Calculated properties

Formula, Space group, Case, Functional, Result, lab value
LaIrAs, "I41md, #109", "under uniaxial strain of -4.5% in the [100] direction, other dimensions fixed", DFT-r2SCAN, energy relative to the unstrained structure 23.28 meV/atom; longitudinal stress in uniaxial tension (+) or compression (−) -7.855 GPa, -
Pt3Ni3Cd2, "Pmmm, #47", -, DFT-r2SCAN, net spin moment 0.32 μB/atom, -
tetradymite-type Sb2SeTe2, -, -, rVV10, bulk elastic modulus 35 GPa, "bulk modulus 44 GPa (powder, high-pressure X-ray diffraction)"
NbAu2Co, "P4/mmm, #123", in the unit cell of NbIr2Co, DFT (LDA), electronic density of states near the Fermi level (within about 0.2 eV) 1.584 states/eV per atom; Fermi-surface average of vF 2.036 10⁵ m/s; maximum site-projected spin moment 0.000 μB, -
HfTiAsB, P63mc, -, DFT-PBEsol, volume 15.1 A^3/atom, -
SrPdZnAs2, I-4m2, -, DFT-r2SCAN, volume 20.6 A^3/atom, -
C3H5N9, "P-1, #2", -, PET-MAD-S 1.6+D3(BJ) (machine-learned potential), volume 9.6 A^3/atom, "volume 9.92 Å³/atom (150 K, diffraction)"
Cr2PdTe6, "P-31m, #162", -, OFR2, electronic density of states near the Fermi level (within about 0.2 eV) 0.412 states/eV per atom; DOS spin polarization near EF 29.26 %; maximum site-projected spin moment 2.872 μB, -